Simulation summary

## Ta2RhCo [P4/mmm]
DFT-LDA results
remark: doubtful
mean Fermi velocity ⟨vF⟩: 3.872 10⁵ m/s

## B19 TiAu [Pmma], +1.5% biaxial strain in the (001) plane, other dimensions held
r2SCAN+rVV10 results
mean Fermi velocity ⟨vF⟩: 3.638 10⁵ m/s
degree of spin polarisation around EF: 9.34 %
max. atomic spin moment ms: 1.009 μB
strain-induced change in total energy: 7.621 meV atom⁻¹
mean in-plane normal stress in the tension-positive convention: 4.604 GPa
measured: unstrained TiAu (orthorhombic Pmma): ordered moment 0.15 μB (for Ti, neutron diffraction)

## SrPb2Bi [P4/mmm], +0.8% biaxial strain in the (110) plane
DFT-LDA results
mean Fermi velocity ⟨vF⟩: 6.299 10⁵ m/s
strain-induced change in total energy: 0.944 meV atom⁻¹
mean in-plane normal stress in the tension-positive convention: 0.684 GPa

## L12 PtPd3 [Pm-3m], -3% biaxial strain in the (001) plane
optB86b-vdW results
remark: doubtful
mean Fermi velocity ⟨vF⟩: 2.599 10⁵ m/s

## alpha-VIr, -0.5% [100] uniaxial strain
WC results
mean Fermi velocity ⟨vF⟩: 2.782 10⁵ m/s

## Ti2Rh [I4/mmm], under biaxial strain of -3.6% in the (001) plane
AM05 results
mean Fermi velocity ⟨vF⟩: 4.613 10⁵ m/s
strain-induced change in total energy: 37.90 meV atom⁻¹
mean in-plane normal stress in the tension-positive convention: -11.07 GPa

## Sc2RuNi [P4/mmm], at 5 GPa
hybrid DFT (HSE06) results
remark: doubtful
mean Fermi velocity ⟨vF⟩: 4.945 10⁵ m/s

## Ba2SrCa [Cmmm]
OFR2 results
remark: doubtful
mean Fermi velocity ⟨vF⟩: 2.222 10⁵ m/s

## ZrGa2Si [P4/mmm]
DFT (PBEsol) results
remark: doubtful
mean Fermi velocity ⟨vF⟩: 5.471 10⁵ m/s

## MgScIrPt [P4mm]
DFT-LDA results
remark: doubtful
mean Fermi velocity ⟨vF⟩: 4.116 10⁵ m/s

## PtAu2Zn [P4mm], on the lattice of NiAu2Zn
DFT (PBEsol) results
remark: doubtful: two programs disagree under PBEsol
mean Fermi velocity ⟨vF⟩: 10.20 10⁵ m/s

## HfNbC2 [R-3m], (11-20) in-plane biaxial strain of +3%, no out-of-plane cell relaxation
DFT (PBEsol) results
mean Fermi velocity ⟨vF⟩: 6.046 10⁵ m/s
unscreened plasma energy averaged over polarisation directions: 5.591 eV
directionally averaged resistivity–mean free path product: 10.44 10⁻¹⁶ Ω m²
strain-induced change in total energy: 42.33 meV atom⁻¹
mean in-plane normal stress in the tension-positive convention: 18.30 GPa

## PdInAgCu [P4mm], lattice fixed to that of PdAuAgCu
r2SCAN+D3(BJ)-ATM+SOC results
remark: doubtful
mean Fermi velocity ⟨vF⟩: 7.719 10⁵ m/s

## TiMo2Ga [P4/mmm]
r2SCAN-L results
remark: doubtful
mean Fermi velocity ⟨vF⟩: 5.028 10⁵ m/s

## YAl2 [P6/mmm]
DFT (r2SCAN) results
mean Fermi velocity ⟨vF⟩: 6.581 10⁵ m/s

## BaAu3 [R-3m]
vdW-DF-cx results
remark: doubtful
mean Fermi velocity ⟨vF⟩: 7.204 10⁵ m/s

## Ni2AuIn [P4/mmm]
hybrid DFT (HSE06) results
remark: doubtful
mean Fermi velocity ⟨vF⟩: 5.615 10⁵ m/s

## IrPt2Pd [P4/mmm], on the lattice of CoPt2Pd
DFT (r2SCAN) results
mean Fermi velocity ⟨vF⟩: 3.171 10⁵ m/s

## CaGe [Cmcm], +3% biaxial strain in the (001) plane
r2SCAN-L results
remark: doubtful
mean Fermi velocity ⟨vF⟩: 3.771 10⁵ m/s

## Hf2RhNi [P4/mmm]
optB86b-vdW results
remark: doubtful
mean Fermi velocity ⟨vF⟩: 4.017 10⁵ m/s

## TaCu2Al [P4/mmm], on the lattice of TaRh2Al
DFT (PBEsol) results
remark: doubtful
mean Fermi velocity ⟨vF⟩: 5.856 10⁵ m/s

## MoNi [Pmma]
hybrid DFT (HSE06) results
remark: doubtful
mean Fermi velocity ⟨vF⟩: 4.203 10⁵ m/s

## Au2AgZn [P4/mmm]
LAK results
remark: doubtful
mean Fermi velocity ⟨vF⟩: 11.34 10⁵ m/s

## MoAl2Cu [P4/mmm]
WC results
remark: doubtful
mean Fermi velocity ⟨vF⟩: 5.218 10⁵ m/s

## Au3Zn [Cmmm], lattice fixed to that of Au3Ag
HSE03 results
remark: doubtful
mean Fermi velocity ⟨vF⟩: 12.70 10⁵ m/s

## FePdPt2 [P4/mmm], -1.5% [110] uniaxial strain
DFT (PBEsol) results
remark: doubtful
mean Fermi velocity ⟨vF⟩: 2.804 10⁵ m/s
degree of spin polarisation around EF: -46.67 %

## AuPd2Zn [P4/mmm]
DFT-LDA results
remark: doubtful
mean Fermi velocity ⟨vF⟩: 4.741 10⁵ m/s

## InSnSb [P3m1], -0.75% [0001] uniaxial strain
DFT (PBEsol) results
remark: doubtful
mean Fermi velocity ⟨vF⟩: 8.543 10⁵ m/s

## La2InGe [P4/mmm]
SCAN+rVV10 results
remark: doubtful
mean Fermi velocity ⟨vF⟩: 3.736 10⁵ m/s

## ZrMo [P4/nmm]
r2SCAN+D3(BJ)-ATM results
remark: doubtful
mean Fermi velocity ⟨vF⟩: 3.788 10⁵ m/s

## NiAs-type TiSe [P63/mmc], +2% biaxial strain in the (11-20) plane
DFT-LDA results
remark: doubtful
mean Fermi velocity ⟨vF⟩: 2.318 10⁵ m/s

## AuCuAg [P3m1]
r2SCAN+SOC results
remark: doubtful
mean Fermi velocity ⟨vF⟩: 10.99 10⁵ m/s